According to PBEsol, Al<sub>2</sub>Ga<sub>2</sub>SbAs<sub>3</sub> (Fmm2) has a hole mass (harmonic mean over directions) of 0.131 m_e.

At the SevenNet-0 (machine-learned potential) level, NiPtGeSi (Pmn2<sub>1</sub>) (under uniaxial strain of +1% in the [010] direction) shows a volume of 14.5 Å³/atom.

According to PBE, Al<sub>3</sub>InP<sub>4</sub> (R3m) (at the lattice parameters of InGa<sub>3</sub>P<sub>4</sub>) has a mean distance to the nearest neighbour of 2.402 Å and a mean distance from the Al site to its 4 nearest neighbours of 2.408 Å.

At the PBEsol level, Al<sub>3</sub>ScO<sub>6</sub> (R-3) shows a density of 3.961 g/cm³, a mean distance to the nearest neighbour of 1.890 Å, a lattice constant a of 4.916 Å and a lattice constant c of 26.67 Å.

At the PET-OMat-S (machine-learned potential) level, 3C-SiC (F-43m) (biaxial ε<sub>∥</sub> = +3%, (001) plane) shows a lowest optical phonon at the zone centre (negative if imaginary) of 735.0 cm⁻¹.

At the PBE level, GaZnFe<sub>6</sub> (P2/m) shows a mean distance from the Ga site to its 14 nearest neighbours of 2.700 Å.

According to PBE+D3(BJ), Al<sub>4</sub>Se<sub>3</sub>S (P-6m2) has a hole mass (harmonic mean over directions) of 0.473 m_e.

At the PBEsol level, NiPtFe<sub>2</sub> (Pmmm) (+4.5% biaxial strain parallel to (010), zero out-of-plane strain) shows a mean distance to the nearest neighbour of 2.572 Å, a shortest distance from Pt to its first shell of neighbours of 2.682 Å and a longest distance from Pt to its first shell of neighbours of 2.727 Å.

At the PBE level, a sheet of MoWSe<sub>4</sub> shows an electron affinity of 3.54 eV.

According to PBEsol, V<sub>2</sub>TiAgO<sub>6</sub> (Cm) has a density of 4.385 g/cm³, a mean distance to the nearest neighbour of 1.933 Å, a lattice constant a of 12.46 Å, a lattice constant b of 2.946 Å, a lattice constant c of 8.582 Å and a β of the conventional cell of 121.7 °.

According to PBE+U, VCuLa<sub>4</sub>O<sub>8</sub> (Cmmm) has a volume of 14.1 Å³/atom.

At the PBE+D3(BJ) level, 1T-NiTe2 (P-3m1) shows a lattice constant a of 3.837 Å, a lattice constant c of 5.121 Å, a density of 7.984 g/cm³ and a mean distance to the nearest neighbour of 2.575 Å. In experiments on NiTe2 (P-3m1), a = 3.85 Å (hP3) and the density is 7.72 g/cm³ (melonite).

According to r2SCAN, VSi (Pnma) has a formation energy of -0.42 eV/atom.

According to PBE0, Tl4PbTe3 (I4/mcm) has a computed smallest direct gap of 1.071 eV. When it is measured, the band gap is 0.19 eV (tetragonal, single crystal, ellipsometry / UV-vis diffuse reflectance).

According to PBEsol, Co<sub>2</sub>TiZrSb<sub>2</sub> (P-4m2) has an elastic Debye temperature of 410.6 K.

According to PBE, B<sub>5</sub>AlSb<sub>6</sub> (Cm) (remark: doubtful) has a mean electron effective mass of 0.30 m_e.